We ran DFT-LDA on Na$_2$NiO$_3$ (space group C2/m) (constrained to the Na$_2$PdO$_3$ lattice) and found that its calculated electronic band gap is 0.47 eV. When CSe2 (space group Pbcn) is calculated with DD-r²SCANH, the calculated electronic band gap is 4.28 eV. When EuCu2Al3 (space group P6/mmm) is calculated with hybrid DFT (HSE06), the calculated electronic band gap is 0.00 eV. We ran HSE06+D3(BJ) on TaWS$_3$Se (space group P3m1) and found that its calculated electronic band gap is 0.00 eV. We ran MGGAC on TaMoCo$_5$Pt (space group P4/mmm) and found that its calculated electronic band gap is 0.00 eV. In the lab, unstrained LaTaN2O (C2/m) shows a band gap of 1.99 eV (powder, diffuse reflectance). We ran HSE03 on LaTaN$_2$O (space group Fmmm) (+3% [100] uniaxial strain) and found that its calculated electronic band gap is 1.25 eV. When MgCo$_2$O$_3$ (space group Cmmm) is calculated with hybrid DFT (HSE06) (remark: doubtful), the calculated electronic band gap is 0.87 eV. We ran hybrid DFT (HSE06) on Cu$_6$InGe (space group P4/mmm) and found that its calculated electronic band gap is 0.00 eV. We ran DD-RSH-CAM on TlMgSbBr$_6$ (space group P312) and found that its calculated electronic band gap is 4.15 eV. We ran HSE06@PBE on Zn$_3$SiGe$_2$C$_3$S$_3$ (space group P31c) and found that its calculated electronic band gap is 2.51 eV. When unstrained MoN (hexagonal, ordered, P63mc) is measured, the band gap is 0 eV (a metal, no gap). We ran hybrid DFT (HSE06) on MoN (molybdenum mononitride) (space group I4/mmm) (constrained to the CrN lattice) and found that its calculated electronic band gap is 0.00 eV. When Sn$_3$Si$_4$C$_3$ (space group R3m) is calculated with DFT (r2SCAN), the calculated electronic band gap is 0.00 eV.